Crystal, Space group, System, Method, Remark, Highest-frequency Γ mode without LO–TO splitting [cm⁻¹], experiment
Li2NaZnF6, I4/m, -, HSE06, without LO-TO splitting, 680, -
SrLa2ZrO6, R3, -, PBEsol, without LO-TO splitting, 613, -
WMoRuCu, Pmm2, -, MACE-MPA-0 (machine-learned potential), without LO-TO splitting, 220, -
Cu2CdSiS2Te2, C2, uniaxial [001] strain of -1%, PBEsol, without LO-TO splitting, 460, -
A-type Y2O3, P-3m1, -, HSE12, without LO-TO splitting, 510, "Y2O3 (Ia-3): highest zone-centre phonon 592 cm⁻¹ (powder, Raman)"
Cu2O, Fm-3m, -, r2SCAN, without LO-TO splitting, 85, "Cu2O (cuprite, Pn-3m): highest zone-centre phonon 605 cm⁻¹ (single crystal, infrared reflectance with Kramers-Kronig transformation)"
RbKS, F-43m, -, PBEsol, without LO-TO splitting, 154, -
NaLi2MoF6, R-3, uniaxial [0001] strain of +1.5%, HSE06, without LO-TO splitting, 531, -
wurtzite-derived Mg2SbN3, Cmc2_1, uniaxial [001] strain of -2.4%, PBEsol, without LO-TO splitting, 738, -
TaVWRu, P4mm, "-4.5% [110] uniaxial strain, lateral dimensions fixed", PBEsol, without LO-TO splitting, 316, -
rock-salt InN, -, -, PBEsol, without LO-TO splitting, 273, "InN (F-43m): highest zone-centre phonon 457 cm⁻¹ (film, Raman scattering)"
Rb2Mg2SbBi, P4mm, -, PET-OMat-S (machine-learned potential), without LO-TO splitting, 239, -